When Al₅N₄As [No. 119] is calculated with LDA, the formation energy is -1.30 eV per atom. When TaNb₃AsSb₃ [No. 25] is calculated with PET-OMat-S (machine-learned potential), the formation energy is -0.19 eV per atom. We ran r2SCAN on IrW₃O₈ [No. 71] and found that its formation energy is -1.74 eV per atom. We ran PET-OMat-S (machine-learned potential) on MoSnPb [No. 46] and found that its transverse speed of sound in a polycrystal is 2.362 km/s and its elastic Debye temperature is 277.9 K. When In₄AlSb₅ [No. 82] is calculated with r2SCAN, the density is 5.360 g/cm³, the mean distance to the nearest neighbour is 2.756 Å, the lattice constant a is 10.23 Å, the lattice constant c is 6.477 Å and the mean distance from the Sb site to its 4 nearest neighbours is 2.805 Å. We ran PET-OMat-S (machine-learned potential) on Zn₆SeTe₅ [No. 156] and found that its lowest optical phonon at the zone centre (negative if imaginary) is 25.17 cm⁻¹, its mean lattice thermal conductivity at 300 K is 6.927 W/(m K), its lattice thermal conductivity across the c axis at 300 K is 7.366 W/(m K), its lattice thermal conductivity along the c axis at 300 K is 6.050 W/(m K) and its mean lattice thermal conductivity at 300 K with a single isotope of each element is 7.111 W/(m K). We ran PBEsol on In₃Al₄P₇ [No. 160] and found that its lowest optical phonon at the zone centre (negative if imaginary) is 36.72 cm⁻¹, its mean electronic relative permittivity is 9.303, its mean lattice thermal conductivity at 300 K is 27.85 W/(m K), its lattice thermal conductivity across the c axis at 300 K is 33.68 W/(m K), its lattice thermal conductivity along the c axis at 300 K is 16.20 W/(m K) and its mean lattice thermal conductivity at 300 K with a single isotope of each element is 27.93 W/(m K). When PtSBr₂ [No. 11] is calculated with HSE06, the calculated band gap is 2.10 eV. We ran WC on CuCo2Al3 [P4/mmm] and found that its volume is 11.9 Å³ per atom. We ran r2SCAN+rVV10 on Sn₂PtS₅Se [No. 156] (remark: without LO-TO splitting) and found that its highest zone-center phonon frequency is 358 cm⁻¹. We ran OFR2 on Al₃B₂P₃As₂ [No. 160] (biaxially strained by +1.5% in the (0001) plane) and found that its energy relative to the unstrained cell is 4.713 meV/atom and its mean in-plane stress, positive in tension is 2.819 GPa. We ran PET-MAD-S 1.6 (machine-learned potential) on ZnSc₂ZrN₄ [No. 82] and found that its lowest optical phonon at the zone centre (negative if imaginary) is 167.4 cm⁻¹. When VMo₃S₂Se₆ [No. 156] is calculated with PBEsol, the density of states within about 0.4 eV of the Fermi level is 0.174 states/eV per atom, the spin polarisation near the Fermi level is -6.79 % and the largest spin moment on one atom is 0.708 μB. When RuPt [P4/nmm] is calculated with WC, the volume is 14.3 Å³ per atom. When In5PAs4 [I-4m2] is calculated with SOGGA11, the elastic constant C44 is 25.92 GPa, the Poisson's ratio (Hill average) is 0.349, the Vickers hardness (empirical estimate) is 2.874 GPa, the longitudinal speed of sound in a polycrystal is 3.941 km/s, the transverse speed of sound in a polycrystal is 1.897 km/s and the elastic Debye temperature is 208.1 K. When AlNb2MoW2 [C2/m] is calculated with HSE06, the density of states within about 0.4 eV of the Fermi level is 0.558 states/eV per atom, the shear modulus (Hill average) is 57.45 GPa, the Young's modulus (Hill average) is 159.1 GPa, the highest zone-centre vibration of the computed cell is 341.4 cm⁻¹, the energy of mixing from AlNb2Mo3 and AlNb2W3 in the Cmmm structure is 11.39 meV/atom and the Poisson's ratio (Hill average) is 0.384. We ran PBEsol on TiAl₆ [No. 12] and found that its volume is 16.2 Å³ per atom. When WZ InP (+1.5% uniaxial deformation along [11̄00]) is calculated with r2SCAN0, the calculated band gap is 2.37 eV. When InP (P63mc) is measured, the band gap is 1.42 eV (nanostructure, 300 K, photoluminescence). When Nb3Mo3Al2 [R32] (on the lattice of W3Mo3Al2) is calculated with r2SCAN, the mean distance to the nearest neighbour is 2.548 Å and the mean distance from the Nb site to its 14 nearest neighbours is 2.884 Å. When NbOI₃ [No. 12] is calculated with r2SCAN+D3(BJ), the volume is 31.3 Å³ per atom. When In₆NP₄As [No. 146] is calculated with WC (remark: doubtful: it includes the strain energy of another functional's geometry), the formation energy is -0.12 eV per atom. When MgIn₂SiN₄ [No. 121] is calculated with r2SCAN+D3(BJ)-ATM, the lowest optical phonon at the zone centre (negative if imaginary) is 148.2 cm⁻¹, the mean electronic relative permittivity is 5.466 and the long-wavelength refractive index (mean over directions) is 2.338. We ran r2SCAN on CdIn2Te2Se2 [C2] and found that its mean electron effective mass is 0.14 electron masses. When Ba₂Ca₂Zn₂BiAs₃ [No. 8] is calculated with r2SCAN (remark: doubtful), the mean electron effective mass is 0.28 electron masses.